DFT results

DFT-PBEsol predicts that cubic PtSb$_{2}$ (No. 225) has a formation energy from the elements of -0.28 eV/atom. Experimentally, PtSb2 (Pa-3) has a formation enthalpy of -161 kJ/mol (at 298 K, by direct synthesis calorimetry).
SevenNet-l3i5 (machine-learned potential) gives rhombohedral Ag$_{6}$TeSe$_{6}$ (No. 166) an average volume per atom of 25.3 Å³ per atom.